DFT results

compound & space group & case & functional & remark & result & measured \\
\hline
VWN2 & P-62m & - & PET-OMAD-S (machine-learned potential) & - & bulk modulus 347 GPa & - \\
ordered In0.5Ga0.5N & Cm & - & rev-vdW-DF2 & doubtful: it includes the strain energy of another functional's geometry & formation energy -0.25 eV/atom & - \\
Te & Pm-3m & 1.5 GPa & MS-PBEl & - & volume 30.9 Å³/atom & Te (P3221) at ambient pressure: volume = 33.77 Å³/atom (diffraction) \\
chalcopyrite CdGeAs2 & I-42d & - & DFT (PBEsol) & - & volume 25.0 Å³/atom & - \\
ordered W0.5Mo0.5Rh & Pmmm & - & PET-OMat-S (machine-learned potential) & - & bulk modulus 270 GPa & - \\
BaS3 & P-421m & under biaxial strain of +1% in the (001) plane & hybrid DFT (HSE06) & - & lattice constant a 6.969 Å; lattice constant c 4.182 Å; density 3.819 g/cm³; mean distance to the nearest neighbour 2.355 Å; shortest distance from S to its first shell of neighbours 2.059 Å; longest distance from S to its first shell of neighbours 2.059 Å & unstrained BaS3 (P-421m): a = 6.871, c = 4.168 Å (single crystal, X-ray diffraction), density = 3.94 g/cm³ \\
Ag2AuSn2 & P3m1 & at 3 GPa & WC & doubtful: the cells may differ in a second way, such as a distortion that only some of them made, so their differences needn't come from the stated change; without LO-TO splitting & highest zone-center phonon 180 cm-1 & - \\
BaAs2B2O7 & R32 & - & DFT (PBEsol) & - & elastic constant C13 55.45 GPa; elastic constant C33 103.4 GPa; elastic constant C44 25.04 GPa; Poisson's ratio (Hill average) 0.305; longitudinal speed of sound in a polycrystal 5.673 km/s; transverse speed of sound in a polycrystal 3.003 km/s & - \\
BaAsF & Cmcm & under biaxial strain of +2% in the (001) plane & DFT (r2SCAN) & - & lattice constant a 4.602 Å; lattice constant b 15.04 Å; lattice constant c 4.301 Å; density 5.158 g/cm³; mean distance to the nearest neighbour 2.600 Å; shortest distance from F to its first shell of neighbours 2.659 Å & - \\
ordered In0.5Al0.5P0.25Sb0.75 & R3m & fixed In2Ga2PSb3 cell & hybrid DFT (HSE06) & - & calculated band gap 0.35 eV & - \\
SrLa2TiO6 & R-3 & - & DFT (PBEsol) & doubtful & electron effective mass 1.85 m_e & - \\
CsNaZn2Sb2 & P-3m1 & - & DFT (PBEsol) & - & elastic constant C13 11.31 GPa; elastic constant C33 23.07 GPa; elastic constant C44 13.66 GPa; Poisson's ratio (Hill average) 0.212; longitudinal speed of sound in a polycrystal 3.255 km/s; transverse speed of sound in a polycrystal 1.967 km/s & - \\
KHCl2 & R-3m & fixed TlHCl2 cell & DFT (PBEsol) & without LO-TO splitting & highest zone-center phonon 931 cm-1 & - \\
Cs2MoOI5 & I4mm & - & SCAN0 & not the ground state & magnetic moment 0.11 μB/atom & - \\
SrAs3 & C2/m & - & hybrid DFT (HSE06) & - & volume 25.8 Å³/atom & - \\
ScAlPAs & R3m & under biaxial strain of +0.5% in the (11-20) plane & DFT (PBEsol) & - & calculated smallest direct gap 1.375 eV & - \\